Simulation summary

Calculations on MgCd5S3Se3 [Pm, #6] with HSEsol yield a calculated bandgap energy of 1.93 eV. Calculations on In2GaAl3N6 [P3m1, #156] with DFT (r2SCAN) (remark: without LO-TO splitting) yield a highest phonon wavenumber at q = 0 (without LO–TO splitting) of 830 cm^-1. With DFT-PBE, we obtain for columbite titanium dioxide an atomic volume of 10.5 Å^3/atom. As measured, TiO2 (P42/mnm) has a volume of 10.39 Å³/atom (300 K, diffraction). With DFT-PBE, we obtain for PbGeSi14 [P-42m, #111] a lowest optical phonon frequency at Γ (imaginary shown as negative) of 66.28 cm^-1.